Calculated properties

Within DFT-LDA, WSSe [P-3m1] (shear strain of +4.5% between the [1-100] and [11-20] directions) is found to have a computed band gap of 0.65 eV. Experimentally, WSSe (P3m1) has an optical gap of 1.9 eV (film, 1 layer, 0 K, photoluminescence).
Within B3PW91, rock-salt SnTe [Fm-3m] (+1.6% uniaxial strain along [110]) (remark: doubtful: the run may have ended in a false, metastable or unconverged electronic or spin state) is found to have a computed band gap of 0.00 eV. In the lab, unstrained SnTe (NaCl type, Fm-3m) shows a band gap of 0.18 eV (300 K).
EuSrSeTe [R3m] was studied in DFT (PBE), where its computed band gap equals 0.00 eV.
Sn2SSe2Te [P3m1] (using the Mo2SSe2Te cell parameters) was studied in HSE06 hybrid DFT, where its computed band gap equals 0.00 eV.
Zn2SSe [P-4m2] was studied in HSE03, where its computed band gap equals 2.62 eV.
Within HSE06@PBE, Sn2Ge3SeTe4 [Cm] is found to have a computed band gap of 0.32 eV.
Within PBE0@PBE, WMo3S8 [P-6m2] ((0001)-plane biaxial strain: +0.5%) is found to have a computed band gap of 1.90 eV.
NaCuHfSe3 [Pnma] (+3.6% uniaxial strain along [001]) was studied in optB88-vdW, where its computed band gap equals 0.45 eV. In the lab, unstrained NaCuHfSe3 (P21/m) shows a band gap of 1.3 eV (powder, diffuse reflectance).
Within optB88-vdW, Hf2Mo3N5 [R-3m] is found to have a computed band gap of 0.00 eV.
Within r2SCAN meta-GGA, Ta2NbCo9 [P-3m1] (ε_[11-20] = +3%, uniaxial) is found to have a computed band gap of 0.00 eV.
Sn2Ge2SSe3 [Pm] (at p = 2 GPa) was studied in PBE0@PBE, where its computed band gap equals 1.25 eV.
Within HSE06 hybrid DFT, stannous iodide [C2/m] is found to have a computed band gap of 2.31 eV. As measured, SnI2 (layered 2H-PbI2 type (1T) monolayer, P-3m1) has a band gap of 2.9 eV (monolayer, film, scanning tunnelling spectroscopy).